{"formula": "lead hafnium ruthenium oxide Pb2HfRuO6", "sg": "I4mm, #107", "case": "same cell size and shape as Pb2HfZrO6", "xc": "DFT (PBEsol)", "net magnetic moment μ [μB per atom]": 0.20}
{"formula": "Cu2ZnSnO4", "sg": "P-3m1", "case": "at 4 GPa", "xc": "DFT-LDA", "net magnetic moment μ [μB per atom]": 0.06}
{"formula": "CuAu-I-type MnPt", "xc": "r2SCAN meta-GGA", "net magnetic moment μ [μB per atom]": 0.00}
{"formula": "gadolinium gallium germanide Gd2Ga2Ge5", "sg": "C2/m, #12", "xc": "PBE+U", "net magnetic moment μ [μB per atom]": 0.00}
{"formula": "potassium copper vanadium nitride KCuVN2", "sg": "P-4m2, #115", "case": "-1% equibiaxial strain in (001)", "xc": "r2SCAN meta-GGA", "remark": "doubtful", "net magnetic moment μ [μB per atom]": 0.20}
{"formula": "InCoF4", "sg": "P21/c", "xc": "r2SCAN meta-GGA", "net magnetic moment μ [μB per atom]": 0.00}
{"formula": "SnGeRhVTe6", "case": "sheet", "xc": "PW91", "net magnetic moment μ [μB per atom]": 0.20}
{"formula": "CeCuBi", "sg": "F-43m", "xc": "DFT (PBE)", "net magnetic moment μ [μB per atom]": 0.28}
{"formula": "Fe6Ge3LiSi", "sg": "R3m, #160", "xc": "DFT (PBE)", "net magnetic moment μ [μB per atom]": 0.88}
{"formula": "TiAgCoAl intermetallic", "sg": "Pmmm, #47", "case": "same cell size and shape as TiRhCoAl", "xc": "DFT (PBEsol)", "net magnetic moment μ [μB per atom]": 0.00}
{"formula": "VAl3O6", "sg": "R3", "case": "-3% biaxial strain in the (0001) plane", "xc": "DFT (PBE)", "net magnetic moment μ [μB per atom]": 0.20}
{"formula": "AsBeClMn", "sg": "Cm, #8", "xc": "DFT-LDA", "net magnetic moment μ [μB per atom]": 0.00}
{"formula": "sodium iron oxide NaFeO2", "sg": "C2/m, #12", "measured": "NaFeO2 (R-3m): saturation moment per atom = 1.25 μB (in a saturating field, pulsed-field magnetization to 25 T)", "xc": "AM05", "net magnetic moment μ [μB per atom]": 0.00}
{"formula": "manganese cobalt arsenide MnCoAs4", "sg": "P2/m, #10", "case": "+2% equibiaxial strain in (001)", "xc": "revPBE", "net magnetic moment μ [μB per atom]": 0.16}
{"formula": "TiW intermetallic", "sg": "P4/mmm, #123", "xc": "r2SCAN meta-GGA", "remark": "doubtful", "net magnetic moment μ [μB per atom]": 0.38}
{"formula": "Co6TiSiGe5", "sg": "P6mm", "xc": "DFT (PBEsol)", "net magnetic moment μ [μB per atom]": 0.02}